Simulation summary

Crystal; Symmetry; Case; measured; Theory; Mean atomic volume [Å³/atom]
CsCl-type RuAl; -; -; volume = 13.39 Å³/atom (diffraction); r²SCAN+rVV10; 13
ZnSO4; I-4; -; ZnSO4 (Pnma): volume = 11.55 Å³/atom (diffraction); TPSS; 16
TiO2-II; Pbcn; -; TiO2 (P42/mnm): volume = 10.39 Å³/atom (diffraction); PET-OMat-S (machine-learned potential); 11
Sr2Cu3InO7; Pmmm; at 4 GPa; -; DFT-PBE; 12
Fe4Co; I4/mmm; -; -; PET-OMat-S (machine-learned potential); 11
Hg3SeTe2; P3m1; -; -; DFT-PBEsol; 33
Bi5Sb3; R3m; at 1.5 GPa; -; DFT (LDA); 31
Pb4CGe3; Amm2; -; -; DFT-PBEsol; 28
Mg4Zn4S5Se3; R3m; -; -; SevenNet-0 (machine-learned potential); 23
MgCdZn2O4; Amm2; -; -; DFT-PBEsol; 13
rock salt InAs; Fm-3m; -; InAs (F-43m): volume = 27.79 Å³/atom (diffraction); SevenNet-l3i5 (machine-learned potential); 24
MgCdCu4Si2Se8; Pm; -; -; DFT-PBEsol; 22
NaTcO4; I41/a; at 3 GPa; -; DFT (r2SCAN); 13
CdSSe4; Pmn21; -1.6% uniaxial strain along [100]; -; r²SCAN+D3(BJ); 32
ZrVF6; Fm-3m; -; volume = 16.74 Å³/atom (diffraction); DFT (r2SCAN); 17
wurtzite GaN; -; -2% biaxial strain in the (0001) plane; unstrained GaN (P63mc): volume = 11.52 Å³/atom (diffraction); GFN1-xTB (tight binding); 13